Simulation summary

Calculations on Ca2RhPuO6 [P21/c] with r2SCAN+U yield a magnetization of 0.28 T.

Calculations on Ag2ReCl7 [C2/c] with r2SCAN+rVV10 yield a magnetization of 0.090 T and a spin polarization at the Fermi level of 100 %.

With DFT (r2SCAN), we obtain for CrAm6Si2S14 [P3] a magnetization of 0.79 T and a spin polarization at the Fermi level of 100 %.

Calculations on Eu(SCN)2 [C2/c] with DFT (r2SCAN) yield a magnetization of 0.63 T.

Calculations on Na3CeU3Se8 [R-3m] with r2SCAN+rVV10 yield a magnetization of 0.25 T and a spin polarization at the Fermi level of 100 %.

With DFT (r2SCAN), we obtain for MnNi5 [Amm2] a magnetization of 1.27 T and a spin polarization at the Fermi level of -67 %.

Calculations on La6TaO12 [R-3] with DFT (r2SCAN) yield a magnetization of 0.038 T and a spin polarization at the Fermi level of -99 %.

Calculations on Co2Ni7 [P-31m] with DFT (r2SCAN) yield a magnetization of 1.08 T and a spin polarization at the Fermi level of -73 %.

With DFT (r2SCAN), we obtain for MnPd3Zn12 [P4/mmm] a magnetization of 0.18 T and a spin polarization at the Fermi level of -11 %.

With r2SCAN+U, we obtain for CsBaMnO4 [Pnma] a magnetization of 0.18 T.

Calculations on Fe4Ni15Ir [P4/mmm] with DFT (r2SCAN) yield a magnetization of 1.30 T and a spin polarization at the Fermi level of -59 %.

Calculations on Ti3Ni2In3 [P-62m] with DFT (r2SCAN) yield a magnetization of 0.17 T and a spin polarization at the Fermi level of 24 %.

Calculations on FeNi2 [C2/m] with DFT (r2SCAN) yield a magnetization of 1.54 T and a spin polarization at the Fermi level of -64 %. Experiment gives FeNi2 (alloy, Fm-3m) a saturation moment per atom of 1.444 μB (2 K, SQUID).

With r2SCAN+U, we obtain for Rb2PuO2F4 [C2/m] a magnetization of 0.15 T.

With r2SCAN+U, we obtain for MnSnSbO6 [C2/c] a magnetization of 0.45 T.

Calculations on Ac3ZnGe [C2/m] with DFT (r2SCAN) yield a magnetization of 0.045 T.

Calculations on Nb2Te3S [P3m1] with r2SCAN+rVV10 yield a magnetization of 0.12 T and a spin polarization at the Fermi level of -41 %.

With r2SCAN+U, we obtain for NaIn2NpBr6 [R3] a magnetization of 0.13 T.

With DFT (r2SCAN), we obtain for Y10Ga3As3 [P-62m] a magnetization of 0.038 T and a spin polarization at the Fermi level of -10 %.

Calculations on Zr4Cu3Au [Pmm2] with DFT (r2SCAN) yield a magnetization of 0.013 T and a spin polarization at the Fermi level of -4 %.

Calculations on EuAuSb [P63/mmc] with r2SCAN+rVV10 yield a magnetization of 1.04 T and a spin polarization at the Fermi level of 82 %. Experiment gives it a saturation moment per atom of 2.273 μB (single crystal, in a saturating field, in the basal plane, Isothermal magnetization at 2 K).

With DFT (r2SCAN), we obtain for SrCuCrSe3 [Cmcm] a magnetization of 0.27 T and a spin polarization at the Fermi level of 80 %.

Calculations on CsMnGe2Br8 [P-1] with r2SCAN+U+rVV10 yield a magnetization of 0.12 T.

With DFT (r2SCAN), we obtain for Ta3Fe5B2 [P4/mbm] a magnetization of 0.038 T and a spin polarization at the Fermi level of 9 %.